Computed values

Ag<sub>7</sub>Cu<sub>3</sub>(101) surface [P4/mmm], 8.5 Å thick film | HSE | computed band gap: 0.00 eV
Mg3Pt2PdGa3 [P-62m], (10-10) surface, 6.0 Å film | HSE | computed band gap: 0.00 eV
Ta<sub>4</sub>NbC<sub>5</sub>(001) surface [I4/m], 8.9 Å thick film | v2-sregTM | computed band gap: 0.00 eV
RhPd<sub>5</sub> [Cmmm] | HISS | computed band gap: 0.00 eV
LaIr<sub>2</sub>Al<sub>2</sub>(100) surface [P4/nmm], 12.8 Å thick film | HSE | computed band gap: 0.00 eV
MoP<sub>2</sub>(100) surface [Cmc2<sub>1</sub>], 7.8 Å thick film | HSE | computed band gap: 0.00 eV; vs experiment: bulk MoP2 (orthorhombic Cmc21): band gap = 0 eV (metallic, no gap)
IrPTe [Pbca] | HSE | computed band gap: 1.62 eV
BaPt<sub>2</sub>Zn<sub>4</sub>, (100) surface slab, ≈8-Å-thick layer with the outermost Zn substituted by Mg, indices in the ordered crystal's lattice basis | HSE | computed band gap: 0.00 eV
Zr3TiS8 [R-3m] | evGW0@r2SCAN | computed band gap: 1.75 eV
Ti<sub>2</sub>WRh(110) surface [P4/mmm], 8.7 Å thick film | MVS | computed band gap: 0.00 eV
Sc2Al3Ge2, (100) film, about 10 Å thick (on the ordered crystal's own axes), with In for the outermost Al | r²SCAN | computed band gap: 0.00 eV
Cs<sub>4</sub>PtO<sub>4</sub> [C2/m] | r²SCAN | computed band gap: 0.00 eV
MgAg<sub>3</sub>ZnGa(100) surface [P2<sub>1</sub>/m], 14.8 Å thick film | HSE | computed band gap: 0.00 eV
Hg<sub>2</sub>NbF<sub>6</sub>(10-10) surface [P-31m], 8.7 Å thick film | HSE | computed band gap: 0.00 eV
PtPd<sub>2</sub>Ge<sub>4</sub> [R-3m] | HSE | computed band gap: 0.00 eV
TaMoS3Te [P2/m], sheet, 1 layer | rVV10 | computed band gap: 0.00 eV